Calculated properties

PBEsol run on H2 Li2 O5 S1 [P2₁, monoclinic] finished: D_calc = 2.077 g/cm3, mean NN distance = 1.425 Å, unit-cell edge length a = 5.474 Å, b-axis lattice constant = 4.782 Å, lattice parameter c = 8.161 Å, interaxial angle β in the conventional cell = 106.7 °; vs experiment: density = 2.06 g/cm³ (given as specific gravity), a = 5.448, b = 4.834, c = 8.141 Å (single crystal, 90 K, single-crystal X-ray diffraction, on the paper's own axes)
PBE run on indium gallium aluminum nitride In₃Ga₂Al₃N₈ [P3m1, trigonal], neutral Al antisite on the In site (AlIn) (site 1 of 3), 48-site supercell, all Δμ = 0 relative to the elemental phases finished: E_f = -3.50 eV
MACE-MPA-0 (machine-learned potential) run on H6 La1 O6 Y1 [P6̄, hexagonal] finished: atomic volume = 9.7 A^3/atom
PBE run on Ga2S2Se [Cc] finished: atomic volume = 23.8 A^3/atom
HSE06 run on indium sulfide In₂S₃ [R3̄, rhombohedral], (112̄0)-oriented surface, 9.7 Å slab finished: calculated E_g = 2.19 eV; vs experiment: bulk In2S3 (beta, tetragonal, I41/amd): band gap = 2.0 eV (single crystal, optical absorption)
PBE run on As4 Cd1 Ga4 Se1(112̄0) surface [R3m, rhombohedral], 8.2 Å slab finished: valence band maximum below the vacuum level = 5.11 eV
MACE-MPA-0 (machine-learned potential) run on titanium niobium carbide TiNbC₂ [R3̄m, rhombohedral] finished: atomic volume = 10.8 A^3/atom
LDA run on CaPd2Ge2 [I4/mmm], (100) surface, 8.5 Å film finished: calculated E_g = 0.00 eV; vs experiment: bulk CaPd2Ge2 (I4/mmm): band gap = 0 eV (a metal, no gap)
SevenNet-l3i5 (machine-learned potential) run on Ge1 Sn1 Te2(010) surface [Cm, monoclinic], 4.3 Å slab finished: surface energy γ = 0.16 J m⁻²
PBEsol run on Ta-W-Mo compound TaW₆Mo [R3̄m, rhombohedral], neutral Mo monovacancy (VMo), 32-site supercell, all Δμ = 0 relative to the elemental phases finished: E_f = 4.17 eV
PBEsol run on Cd2Be2S3Te [P3m1], (11-20) surface, 5.9 Å film finished: calculated E_g = 1.90 eV
vdW-DF-cx run on indium gallium aluminum arsenide InGa₂Al₃As₆ [Pm, monoclinic], Si incorporated on the Ga sublattice (SiGa) (site 1 of 2), substitution level 1/4 (remark: doubtful: it includes the strain energy of another functional's geometry) finished: substitution energy E_sub = 1.40 eV